Computed values

Within r2SCAN, hexagonal Lu6FeTl2 (No. 189) is found to have a volume per atom of 25.5 Å^3/atom.

Within r2SCAN+rVV10, Fr2PdBr2Cl2 (Cmce) is found to have a volume per atom of 35.0 Å^3/atom.

monoclinic Fe3S4 (No. 12) was studied in r2SCAN+rVV10, where its volume per atom equals 17.5 Å^3/atom. Experimentally, Fe3S4 (R-3m) has a volume of 17.13 Å³/atom (diffraction).

Within r2SCAN, tetragonal MgOs (No. 123) is found to have a volume per atom of 15.5 Å^3/atom.

Within r2SCAN+rVV10, tetragonal Ba2Fe2O5 (No. 139) is found to have a volume per atom of 14.5 Å^3/atom.

monoclinic CuAl2Cl8 (No. 12) was studied in r2SCAN+rVV10, where its volume per atom equals 25.5 Å^3/atom. In the lab, CuAl2Cl8 (P21/c) shows a volume of 26.95 Å³/atom (293 K, diffraction).

Within r2SCANh, orthorhombic Na2MnO2 (No. 71) is found to have a volume per atom of 12.8 Å^3/atom.

hexagonal NaSnAs (No. 186) was studied in r2SCAN, where its volume per atom equals 27.7 Å^3/atom.

trigonal Pr3S3I2Cl (No. 147) was studied in PBE, where its volume per atom equals 39.0 Å^3/atom.

Within PBE, orthorhombic SrNi2Si (No. 59) is found to have a volume per atom of 18.8 Å^3/atom.

Within r2SCAN, hexagonal Rh2IrPt (No. 187) is found to have a volume per atom of 14.3 Å^3/atom.

Within r2SCAN, cubic Cs2B6H6 (No. 225) is found to have a volume per atom of 15.7 Å^3/atom. In the lab, it shows a volume of 15.62 Å³/atom (diffraction).

Within r2SCAN, hexagonal CsBaTa2S6 (No. 174) is found to have a volume per atom of 25.9 Å^3/atom.

hexagonal Rb3Bi (No. 176) was studied in r2SCAN, where its volume per atom equals 61.6 Å^3/atom.

monoclinic Mg(SO3F)2·H2O (No. 13) was studied in HSE06+D3, where its volume per atom equals 12.6 Å^3/atom.

Na2ZnS2 (Ibam) was studied in r2SCAN, where its volume per atom equals 20.9 Å^3/atom.